Simulation summary

Ni4AuSn in C2/m, #12
functional: SevenNet-0 (machine-learned potential)
volume: 14 Å³ per atom

NbSn2S4Se2 in P3m1, #156
functional: r²SCAN+D3(BJ)
volume: 23 Å³ per atom

Zr27O49 in P3m1, #156
functional: DFT-PBEsol
remark: doubtful: the cell isn't fully relaxed
volume: 11 Å³ per atom

C2F6Hg2O6S2 in P-1
functional: HSE06+D3(BJ)
volume: 15 Å³ per atom
experimental value: volume 15.53 Å³/atom (diffraction)